DFT results

SevenNet-l3i5 (machine-learned potential) gives Fe₃Rh₃Si₂Ge [P6̄, No. 174] a cell volume per atom of 13.8 Å³/atom.
PBE gives Sb₃Al₃P₂As₄ [Cm, No. 8] a cell volume per atom of 25.0 Å³/atom.
PBEsol gives La2Zn6Sn2Ge [Amm2] a cell volume per atom of 20.4 Å³/atom.
PET-OMat-S+D3(BJ) (machine-learned potential) gives In₃Al₃Sb₂PAs₃ [P31m, No. 157] a cell volume per atom of 27.0 Å³/atom.
SevenNet-0 (machine-learned potential) gives W₃Re [Pm3̄n, No. 223] a cell volume per atom of 16.1 Å³/atom.
PET-OMat-S (machine-learned potential) predicts that WTeMoO₉ [P3m1, No. 156] has a cell volume per atom of 14.0 Å³/atom.
PBEsol predicts that Ag₃W [Fm3̄m, No. 225] has a cell volume per atom of 16.2 Å³/atom.
PET-OMat-S (machine-learned potential) gives wurtzite zinc(II) selenide [P6₃mc, No. 186] a cell volume per atom of 23.6 Å³/atom. Experiment gives it a volume of 22.39 Å³/atom (diffraction).